Computed values

Crystal & Symmetry & System & experiment & Theory & Remark & Volume [Å3/atom] \\
\hline
TiNb2N3 & Immm & +1% uniaxial strain along [001] & - & PBE & - & 10.4 \\
RuCoAl$_{2}$ & I4/mmm, No. 139 & - & - & PW91 & - & 12.7 \\
HfSSe & P-3m1, No. 164 & - & - & PBE+D3(BJ) & doubtful & 22.9 \\
CoMnV$_{2}$O$_{7}$ & C2, No. 5 & - & - & PBEsol & - & 11.7 \\
Y$_{3}$Ni$_{6}$Si$_{2}$ & Im-3m, No. 229 & ε_[111] = +1.2%, uniaxial & - & SevenNet-0 (machine-learned potential) & - & 15.5 \\
SnGeTe2 & C2/m & C2/m order & - & PBEsol & - & 28.4 \\
AlGa3N2Sb2 & Cm & at 4.5 GPa & - & SevenNet-l3i5 (machine-learned potential) & - & 16.2 \\
Cs2AgBiBr6 & P4/mmm & P4/mmm order with 33% unlike pairs & - & PBEsol & - & 36.1 \\
rock salt GaP & - & - & GaP (F-43m): volume 20.24 Å³/atom (diffraction) & GFN1-xTB (tight binding) & - & 18.6 \\
CaTe & P6$_{3}$/mmc, No. 194 & - & CaTe (Fm-3m): volume 31.93 Å³/atom (diffraction) & PBEsol & - & 31.5 \\
V$_{6}$FeNi & Pm-3, No. 200 & - & - & SevenNet-l3i5 (machine-learned potential) & - & 12.7 \\
Sc2GaAlO6 & P-6m2 & - & - & PW91 & - & 11.0 \\
hcp Zn & P63/mmc & - & volume 15.21 Å³/atom (diffraction) & r2SCAN & - & 14.1 \\
cubic SrTiO$_{3}$ & - & (001) plane strained biaxially by -2% & unstrained SrTiO3 (Pm-3m): volume 11.91 Å³/atom (diffraction) & PBE & - & 11.9 \\
Zn$_{3}$S$_{2}$Te & P3m1, No. 156 & - & - & LDA & - & 21.3 \\
Cs$_{5}$RbBr$_{6}$ & P2/m, No. 10 & ε_[100] = -1.6%, uniaxial & - & PBE & - & 41.2 \\
w-BN & P63mc & - & BN (F-43m): volume 5.91 Å³/atom (diffraction) & r2SCAN+D4 & - & 5.9 \\
WMoN$_{2}$ & P-3m1, No. 164 & (0001) plane strained biaxially by -0.5% & - & PBE & - & 10.1 \\
TiNbN$_{2}$ & P4/mmm, No. 123 & (001) plane strained biaxially by +1.5% & - & PET-MAD-S 1.6 (machine-learned potential) & - & 10.4 \\
MnAu$_{2}$ & I4/mmm, No. 139 & - & - & LDA & - & 15.7 \\
InAl2BSb4 & R3m & - & - & PET-MAD-S 1.6 (machine-learned potential) & - & 27.9 \\
La$_{2}$MnFeO$_{6}$ & P4/mmm, No. 123 & - & - & SevenNet-l3i5 (machine-learned potential) & - & 12.3 \\
PtPdNi$_{2}$ & I4/mmm, No. 139 & - & - & SevenNet-0 (machine-learned potential) & - & 13.3 \\
Sr$_{2}$CdAlBi$_{4}$ & I-4m2, No. 119 & (001) plane strained biaxially by -1.5% & - & CHGNet 0.3.0 (machine-learned potential) & doubtful: it relaxed to a cell whose proportions differ from the given one's by over 8% & 31.5 \\
In$_{2}$PAs & P-4m2, No. 115 & (001) plane strained biaxially by +1.2% & - & PBEsol & - & 27.1 \\
1T-TaSe$_{2}$ & - & (0001) plane strained biaxially by -1.5% & unstrained TaSe2 (P63/mmc): volume 21.67 Å³/atom (diffraction) & LDA & - & 20.1 \\
Cu$_{2}$InAlO$_{4}$ & P-3m1, No. 164 & (10-10) plane strained biaxially by -1% & - & PBEsol & - & 11.6 \\
Cd2GeSiO6 & R3 & - & - & PBEsol & - & 10.9 \\
Na$_{2}$MnAlF$_{7}$ & Imma, No. 74 & - & - & PBE+U & - & 13.2 \\
Si$_{3}$Ge$_{2}$Sn & P3m1, No. 156 & - & - & PBE & - & 23.9 \\
TiCu & R-3m, No. 166 & - & TiCu (P4/mmm): volume 14.08 Å³/atom (diffraction) & PBE & - & 14.6 \\
KSrCO$_{3}$F & P-6m2, No. 187 & (0001) plane strained biaxially by +2% & unstrained KSrCO3F (P-6m2): volume 16.07 Å³/atom (293 K, diffraction) & PBEsol & - & 16.4 \\